| crystal | symmetry | case | theory | result | measured |
|---|---|---|---|---|---|
| rutile magnesium difluoride | P4<sub>2</sub>/mnm | - | DFT-PBEsol | elastic constant C33 195.6 GPa; elastic constant C44 51.93 GPa; Poisson's ratio (Hill average) 0.280; longitudinal speed of sound in a polycrystal 7.260 km/s; transverse speed of sound in a polycrystal 4.014 km/s; elastic Debye temperature 599.2 K | C33 = 205.3 GPa (298 K, ultrasonic pulse superposition), C44 = 56.5 GPa (single crystal), Poisson's ratio = 0.28 (298 K), longitudinal speed of sound = 7.41 km/s (rutile, polycrystal, 298 K, ultrasonic pulse), transverse speed of sound = 4.164 km/s (rutile, polycrystal, 298 K, ultrasonic pulse), Debye temperature = 535 K (tetragonal, single crystal) |
| NbSiC2 | P3m1 | - | DFT-r2SCAN | elastic constant C33 376.5 GPa; elastic constant C44 66.26 GPa; Drude plasma energy (mean over directions) 3.922 eV; Drude plasma energy (in the basal plane) 3.775 eV; Drude plasma energy (along c) 4.200 eV; resistivity times mean free path, ρλ (mean over directions) 10.85 10⁻¹⁶ Ω m² | - |
| BaMg2 | P63/mmc | - | DFT-PBEsol | elastic constant C33 47.96 GPa; elastic constant C44 13.22 GPa; Poisson's ratio (Hill average) 0.242; longitudinal speed of sound in a polycrystal 3.655 km/s; transverse speed of sound in a polycrystal 2.134 km/s; elastic Debye temperature 221.1 K | - |
| ScInN<sub>2</sub> | P4/mmm | - | DFT-PBEsol | elastic constant C33 309.9 GPa; elastic constant C44 130.1 GPa; Poisson's ratio (Hill average) 0.242; longitudinal speed of sound in a polycrystal 7.368 km/s; transverse speed of sound in a polycrystal 4.296 km/s; elastic Debye temperature 621.8 K | - |
| chalcopyrite GaAlN<sub>2</sub> | - | - | DFT-PBEsol | elastic constant C33 280.9 GPa; elastic constant C44 165.5 GPa; Poisson's ratio (Hill average) 0.258; Vickers hardness (empirical estimate) 16.97 GPa; longitudinal speed of sound in a polycrystal 8.525 km/s; transverse speed of sound in a polycrystal 4.867 km/s | - |
| GaAlP<sub>2</sub> | P3m1 | +1% biaxial strain in the (0001) plane | DFT-PBEsol | elastic constant C33 173.6 GPa; elastic constant C44 39.01 GPa; energy relative to the unstrained cell 2.379 meV/atom; mean in-plane stress, positive in tension 1.877 GPa; Poisson's ratio (Hill average) 0.253; longitudinal speed of sound in a polycrystal 6.695 km/s | - |
| YScAlN<sub>3</sub> | P3m1 | - | DFT-PBEsol | elastic constant C33 428.4 GPa; elastic constant C44 124.4 GPa; Poisson's ratio (Hill average) 0.249; longitudinal speed of sound in a polycrystal 8.561 km/s; transverse speed of sound in a polycrystal 4.951 km/s; elastic Debye temperature 730.5 K | - |
| NiAs-type nickel monotelluride | - | - | DFT-PBEsol | elastic constant C33 177.4 GPa; elastic constant C44 34.20 GPa; Drude plasma energy (mean over directions) 6.008 eV; Drude plasma energy (in the basal plane) 5.632 eV; Drude plasma energy (along c) 6.697 eV; resistivity times mean free path, ρλ (mean over directions) 8.073 10⁻¹⁶ Ω m² | - |